1. La2CoSiO6 in P4/mmm: PET-OMat-S (machine-learned potential) compression modulus 154 GPa
2. K3SbTe4 in I-43m, no. 217: PBE+D4 compression modulus 14 GPa
3. delta-tantalum mononitride in Fm-3m, no. 225: DFT-PBEsol compression modulus 360 GPa [lab value: TaN (P-6m2): bulk modulus 351 GPa (powder, in situ high-pressure X-ray diffraction)]
4. Cu5NiSn2 in Amm2: PET-OMat-S (machine-learned potential) compression modulus 114 GPa
5. Pb2HfTiO6 in P4mm, no. 99: DFT-PBEsol compression modulus 129 GPa
6. CrTiN2 in P4/mmm, on the lattice of CrZrN2: PET-OMat-S (machine-learned potential) compression modulus 130 GPa
7. Pt2CuAl in I-4m2, no. 119: DFT-PBEsol compression modulus 214 GPa
8. lead metastannate in Pm-3m, no. 221, on the lattice of PbTiO3: MACE-MPA-0 (machine-learned potential) compression modulus 246 GPa
9. GaInN2 in R-3m: PET-OMat-S (machine-learned potential) compression modulus 173 GPa
10. rock-salt InN in Fm-3m: rev-vdW-DF2 compression modulus 167 GPa [lab value: bulk modulus 170 GPa]
11. YNiCu in Imma: MACE-MPA-0 (machine-learned potential) compression modulus 95 GPa
12. Sn3ZnO4 in Pmm2, no. 25: PBE+D3(BJ) compression modulus 31 GPa
13. Al3NPAs in P3m1, no. 156: DFT (r2SCAN) compression modulus 100 GPa
14. YGaSn in P-62m, no. 189: PET-OMAD-S (machine-learned potential) compression modulus 63 GPa
15. CuCrTiSe4 in Ima2: MACE-MPA-0 (machine-learned potential) (remark: doubtful) compression modulus 67 GPa
16. RuIr2Si6 in I4/mmm, no. 139: PET-OMat-S (machine-learned potential) compression modulus 179 GPa
17. zinc-blende CdTe in F-43m: DFT (r2SCAN) compression modulus 40 GPa [lab value: bulk modulus 42.4 GPa (zincblende)]
18. indium bismuthide in Pmmn, no. 59: DFT (r2SCAN) compression modulus 47 GPa
19. Cu2Al2SSe3 in C2, no. 5: PET-OMat-S (machine-learned potential) compression modulus 69 GPa
20. NbMo in Pm-3m: optB88-vdW compression modulus 219 GPa
21. InGa2AlS6 in R3, no. 146: MACE-MPA-0 (machine-learned potential) compression modulus 79 GPa
22. NaAg7O4 in R-3m, no. 166: MACE-MPA-0 (machine-learned potential) compression modulus 52 GPa
23. TiWAl6 in P4/mmm, no. 123: DFT (r2SCAN) compression modulus 137 GPa
24. V in Im-3m: DFT-PBEsol compression modulus 198 GPa [lab value: bulk modulus 157 GPa (298 K, ultrasonic pulse superposition)]